First-principles data

GGA-PBE run on Cs2AgYF6 (P4/mmm), P4/mmm order with 33% unlike pairs finished: energy relative to the Fm-3m ordering = 43.29 meV/atom
HSE06@PBE run on CdMg2O3 (#119) finished: calculated band-gap energy = 2.87 eV
PBE0 run on K2CuAs (Cmcm), -0.75% biaxial strain in the (001) plane finished: calculated band-gap energy = 2.42 eV
HSE06@PBE run on Ga2AlN3 (Imm2), +1% uniaxial strain along [010] finished: calculated band-gap energy = 3.75 eV; vs expt.: Ga2AlN3 (alloy, P63mc): band gap = 4.09 eV (film, photoluminescence peak)
r²SCAN run on KBiTi2O6 (#225), at 6 GPa finished: CBM effective mass = 0.30 m0
HSE03 run on SnSSe, freestanding sheet finished: calculated Eg^dir = 1.730 eV
GGA-PBE run on Ni8CO (#123), FM ordering finished: DOS near EF (about ±0.2 eV) = 1.318 states/eV per atom, spin polarisation in the vicinity of the Fermi level = -47.79 %, highest spin moment of any atom = 0.668 Bohr magnetons
GGA-PBE run on TiMo2 (#69), uniaxially strained by -1% along [010] finished: lattice constant a = 3.160 Å, length of lattice vector b = 4.524 Å, lattice parameter c = 13.32 Å, ρ = 8.367 g/cm³, average nearest-neighbor distance ⟨dNN⟩ = 2.709 Å, d_min(Ti–first shell) = 2.740 Å
r²SCAN run on Pb2FeNbO6 (#123), +1.6% (001) biaxial strain finished: net magnetization = 0.49 Bohr magnetons per atom
r²SCAN run on HgTiNSb (#156), at 6 GPa (remark: doubtful) finished: DOS near EF (about ±0.2 eV) = 0.092 states/eV per atom
GGA-PBE run on zinc-blende InAs (F-43m), +2% uniaxial strain along [111], other dimensions held (remark: without LO-TO splitting) finished: top zone-centre optical mode = 197 cm⁻¹; vs expt.: unstrained InAs (F-43m): highest zone-centre phonon = 216.3 cm⁻¹ (Raman line scan)
r²SCAN run on AgNi (P4/mmm) finished: DOS near EF (about ±0.2 eV) = 1.022 states/eV per atom, average Fermi velocity = 3.506 10⁵ m/s, spin polarisation in the vicinity of the Fermi level = -67.03 %, highest spin moment of any atom = 0.416 Bohr magnetons
GW (G0W0@PBE) run on AuAlCl4 (C2/m), at 4 GPa finished: calculated band-gap energy = 3.18 eV
rSCAN run on GaTe, freestanding sheet, uniaxial strain εxx = +1.5%, x ∥ shortest lattice vector finished: VBM depth below vacuum = 5.58 eV
GGA-PBE run on LiLuO2 (#166) finished: CBM effective mass = 0.78 m0
r²SCAN run on BaCaHf2O6 (#123) (remark: doubtful: it includes the strain energy of another functional's geometry) finished: enthalpy of formation = -3.66 eV per atom
PET-MAD-S 1.6 (machine-learned potential) run on CrN (P-6m2) finished: B0 = 268 GPa; vs expt.: CrN (Pnma): bulk modulus = 262 GPa (powder, 295 K, synchrotron XRD in a diamond-anvil cell)
PBE+D3(BJ) run on stishovite (SiO2) finished: calculated Eg^dir = 5.722 eV; vs expt.: optical gap = 8.75 eV (single crystal, 290 K, optical absorption threshold)
DFT-LDA run on rock-salt HfN (Fm-3m) finished: cell volume per atom = 11.2 Å³/atom; vs expt.: volume = 11.53 Å³/atom (diffraction)
GGA-PBEsol run on Rb2TeCl3Br3 (#160), uniaxially strained by +4.5% along [11-20] (remark: doubtful) finished: CBM effective mass = 0.48 m0
r²SCAN run on hcp Re (#194), +1.5% (0001) biaxial strain (remark: doubtful) finished: average Fermi velocity = 4.761 10⁵ m/s
MACE-MPA-0 (machine-learned potential) run on Bi2CoAlO6 (#146) finished: VRH shear modulus G = 43.23 GPa, isotropic Young's modulus in the Voigt–Reuss–Hill (VRH) scheme = 112.1 GPa, elastic stiffness constant C11 = 198.4 GPa, elastic stiffness constant C12 = 103.1 GPa, elastic stiffness constant C13 = 34.23 GPa, elastic stiffness constant C33 = 131.3 GPa
GGA-PBEsol run on Ge3Si (#160) (remark: without LO-TO splitting) finished: top zone-centre optical mode = 395 cm⁻¹
GGA-PBE run on GaAl4As4Sb (#160), -0.8% (0001) biaxial strain finished: lattice constant a = 4.096 Å, lattice parameter c = 50.79 Å, ρ = 4.048 g/cm³, average nearest-neighbor distance ⟨dNN⟩ = 2.498 Å, d_min(Sb–first shell) = 2.595 Å, first-shell Sb bond distance (max.) = 2.679 Å